Calculated properties

1. AgBC4N4 (silver tetracyanoborate) (P-43m), uniaxial ε_[111] = +2.25%, ε⊥ = 0: r2SCAN energy relative to the unstrained cell 1.281 meV/atom, uniaxial stress, positive in tension 0.962 GPa
2. FeSi (Pm-3m), at 12 GPa: HSE03 (remark: doubtful: the average over energy may be far from the value at the Fermi level itself, and can even change the other way) density of states within about 0.2 eV of the Fermi level 0.126 states/eV per atom
3. Mg2AgGaSe4 (I-42m): SevenNet-0+D3(BJ) (machine-learned potential) bulk modulus 51 GPa
4. Mg4RhCu3 (P4/mmm): LDA density of states within about 0.2 eV of the Fermi level 0.415 states/eV per atom
5. wurtzite mercury telluride: r2SCAN highest zone-centre vibration of the computed cell 139.5 cm⁻¹
6. V5RhAl2 (P-4m2): PBEsol computed band gap 0.0 eV
7. CuAu-I-type IrMn, uniaxial [001] strain of +0.75%: SCAN density of states within about 0.4 eV of the Fermi level 1.111 states/eV per atom, largest spin moment on one atom 3.284 μB
8. SbAsO2F2 (P1): HSE06+D3(BJ) volume 17 Å³ per atom
9. BaAl2Sn2 (I4/mmm): rev-vdW-DF2 lowest optical phonon at the zone centre (negative if imaginary) 47.85 cm⁻¹
10. Ge2N2O (Cmc21), under biaxial strain of +1.6% in the (001) plane: PET-OMat-S (machine-learned potential) volume 15 Å³ per atom [measured: unstrained Ge2N2O (Cmc21): volume 13.68 Å³/atom (diffraction)]
11. B1 zinc oxide: r2SCAN static dielectric constant 24 [measured: ZnO (wurtzite, P63mc): static permittivity 8.5 (averaged)]
12. La2Ir2Au (Immm): PBEsol volume 22 Å³ per atom
13. magnesium metasilicate post-perovskite, +3.38% [010]/[100] shear strain: HISS lowest optical phonon at the zone centre (negative if imaginary) 206.8 cm⁻¹
14. TlCu3O2 (P2): HSE06 formation energy -0.5 eV per atom
15. RbBrF2 (P63/mmc): r2SCAN+D3(BJ) hole mass (harmonic mean over directions) 2.750 m_e
16. Zr2PdAuCu2In2 (P-4m2), on the lattice of Zr2PdNiCu2In2: HSE06 density of states within about 0.2 eV of the Fermi level 0.174 states/eV per atom
17. Ca6Se3S2 (C2/m): r2SCAN (remark: without LO-TO splitting) highest zone-center phonon frequency 254 cm⁻¹
18. RhAl3 (Cmcm): LDA density of states within about 0.2 eV of the Fermi level 0.366 states/eV per atom
19. Zn2SnTe4 (P-42m): HISS+SOC computed band gap 0.6 eV
20. Ag2HgGeTe4 (I-42m), under biaxial strain of +1.5% in the (100) plane: r2SCAN lattice constant c 12.90 Å, density 6.367 g/cm³, mean distance to the nearest neighbour 2.702 Å, shortest distance from Ag to its first shell of neighbours 2.776 Å, longest distance from Ag to its first shell of neighbours 2.780 Å, strain normal to the (100) plane -2.074 %
21. ilmenite-type cadmium metastannate, under biaxial strain of -2.4% in the (10-10) plane: PET-MAD-S 1.6 (machine-learned potential) energy relative to the unstrained cell 10.27 meV/atom, mean in-plane stress, positive in tension -5.349 GPa
22. LiCu3TiTe4 (P-43m), +4.5% (111) biaxial strain, out-of-plane dimension fixed: HSE06 (remark: without LO-TO splitting) highest zone-center phonon frequency 288 cm⁻¹
23. ScNbAl4 (F-43m): PBEsol volume 17 Å³ per atom
24. AlPbO3 (P-31m): PBEsol (remark: without LO-TO splitting) highest zone-center phonon frequency 663 cm⁻¹